Compound & Symmetry & System & experiment & Functional & Remark & Result \\
\hline
MgGeN$_2$ & R3m & - & - & MACE-MPA-0 (machine-learned potential) & without LO-TO splitting & top zone-centre optical mode 783 cm⁻¹ \\
ordered PbS$_{0.5}$Se$_{0.5}$ & R$\bar{3}$m & - & - & PET-MAD-S 1.6 (machine-learned potential) & without LO-TO splitting & top zone-centre optical mode 188 cm⁻¹ \\
ordered Na$_{1.5}$Li$_{0.5}$VO$_3$ & C2/c & - & - & PBE+U & - & formation enthalpy -2.29 eV atom⁻¹ \\
ordered Cd$_{0.75}$Zn$_{0.25}$Te & Cmmm & - & - & PBEsol & - & formation enthalpy -0.22 eV atom⁻¹ \\
PtPbF$_6$ & R$\bar{3}$m & - & - & GLLB-SC & - & computed min. direct gap 3.644 eV \\
Na3As-type Rb$_3$Sb & - & - & - & optB88-vdW & - & min. optical phonon freq. at Γ (imag. as negative) 31.11 cm⁻¹ \\
Zn$_5$Ce & P6/mmm & - & - & LDA & doubtful & D(E) averaged from about 0.2 eV below to about 0.2 eV above E$_F$ 1.195 states/eV per atom; spin polarisation in the vicinity of the Fermi level 53.02 % \\
ZnCd$_2$SeTe$_2$ & Imm2 & +3% (100) biaxial strain & - & Stillinger-Weber (force field) & - & average volume per atom 30.8 Å³/atom \\
Pb$_3$S$_2$Se & Cmmm & - & - & PBEsol & doubtful: it includes the strain energy of another functional's geometry & energy difference ΔE with respect to the Imm2 ordered configuration 0.189 meV atom⁻¹ \\
BaCaTi2O6 & P4mm & - & - & PW91 & - & bulk modulus B$_0$ 99 GPa \\
PtGe$_4$ & Ccce & - & - & rev-vdW-DF2 & - & formation enthalpy -0.13 eV atom⁻¹ \\
Na2ZnBr4 & Pnma & -0.8% biaxial strain in the (001) plane & - & PET-OMat-S (machine-learned potential) & - & E(ε) − E(0) 0.267 meV atom⁻¹; average in-plane stress (tensile positive) -0.173 GPa \\
Pt$_2$Pd & Immm & - & - & WC & - & computed band gap 0.00 eV \\
ordered Cd$_{0.4}$Zn$_{0.6}$S$_{0.6}$Se$_{0.4}$ & R3m & +3% [0001] uniaxial strain & - & r2SCANh & - & computed min. direct gap 2.145 eV \\
Pb$_3$CuSe$_2$Te$_2$ & Pm & - & - & r²SCAN & - & D$_{calc}$ 7.400 g cm⁻³; average nearest-neighbor distance 2.751 Å; lattice parameter a 4.714 Å; unit-cell parameter b 4.416 Å; unit-cell edge length c 11.84 Å; conventional unit-cell parameter β 90.48 deg \\
BaFeO3 & Pm-3m & on the lattice of SrFeO3 & unstrained BaFeO3 (cubic perovskite, Pm-3m): saturation moment per atom 0.7 μB (powder, in a saturating field, magnetisation) & r²SCAN & - & net magnetization 0.77 Bohr magnetons per atom \\
ordered CuS$_{0.6}$Se$_{0.4}$ & R3m & - & - & PET-OMat-S (machine-learned potential) & - & elastic stiffness constant C$_{44}$ 11.76 GPa \\
GaMnLiF$_6$ & P321 & - & - & PBE+U & - & maximum local spin moment 4.690 μ_B \\
Au$_4$Co$_4$YLaAs$_4$ & Pm & - & - & PBEsol & - & lattice parameter a 7.501 Å; unit-cell parameter b 3.754 Å; unit-cell edge length c 8.368 Å; D$_{calc}$ 10.99 g cm⁻³; average nearest-neighbor distance 2.496 Å; conventional unit-cell parameter β 96.02 deg \\
L10 IrMn & P4/mmm & +2.4% biaxial strain in the (110) plane & unstrained IrMn (P4/mmm): volume 13.53 Å³/atom (diffraction) & SevenNet-l3i5 (machine-learned potential) & - & average volume per atom 13.2 Å³/atom \\
LaRh3 & R-3m & at 12 GPa & - & PBE & - & D(E) averaged from about 0.4 eV below to about 0.4 eV above E$_F$ 0.894 states/eV per atom \\
Sn3ZnO4 & Pmm2 & -2.25% biaxial strain in the (001) plane, other dimensions held & - & PBE+D3(BJ) & - & E(ε) − E(0) 9.364 meV atom⁻¹; average in-plane stress (tensile positive) -3.729 GPa \\
L10 PtPd & P4/mmm & - & - & PBEsol & - & elastic stiffness constant C$_{13}$ 215.8 GPa; elastic stiffness constant C$_{33}$ 306.9 GPa; elastic stiffness constant C$_{44}$ 89.02 GPa; Poisson's ratio (Voigt–Reuss–Hill average) 0.370; longitudinal wave velocity of the polycrystalline aggregate 4.495 km s⁻¹; transverse elastic wave velocity in the polycrystal 2.041 km s⁻¹ \\
In4Te2SeS & P3m1 & - & - & PET-OMAD-S+D3(BJ) (machine-learned potential) & - & formation enthalpy -0.33 eV atom⁻¹ \\
Ge$_2$Sb$_2$Se$_5$ & Cm & - & - & r²SCAN & - & mean radius of the first coordination shell around the selenium site 2.887 Å \\
YScN$_2$ & P3m1 & - & - & PET-MAD-S 1.6 (machine-learned potential) & - & formation enthalpy -2.06 eV atom⁻¹ \\
14H-SiC & P3m1 & +0.8% uniaxial strain along [1-100] & unstrained SiC (P3m1): volume 10.35 Å³/atom (diffraction) & r²SCAN & - & average volume per atom 10.4 Å³/atom \\
ordered Zr$_{0.5}$Ti$_{0.5}$O$_2$ & C2/m & - & - & PBE & doubtful & hole eff. mass (directional harmonic avg.) 2.333 m0 \\
MoZr$_3$N$_4$ & Cmmm & +1.5% axial strain along [010] at fixed cross-section & - & PBEsol & - & D(E) averaged from about 0.2 eV below to about 0.2 eV above E$_F$ 0.311 states/eV per atom; E(ε) − E(0) 4.617 meV atom⁻¹; uniaxial tensile stress (negative in compression) 8.587 GPa \\
CuPt-ordered InGaP2 & R3m & +0.5% uniaxial strain along [0001] & unstrained Ga0.5In0.5P (CuPt-ordered, R3m): band gap 1.85 eV (298 K, ordered alloy, smallest gap observed) & GLLB-SC & - & computed min. direct gap 1.464 eV \\
ordered Ba$_{0.5}$Sr$_{0.5}$TiO$_3$ & P4mm & +3% (001) biaxial strain & - & PBEsol & - & average volume per atom 12.7 Å³/atom \\
ZrNb3Si4 & Pmm2 & - & - & PET-OMat-S (machine-learned potential) & - & formation enthalpy -0.38 eV atom⁻¹ \\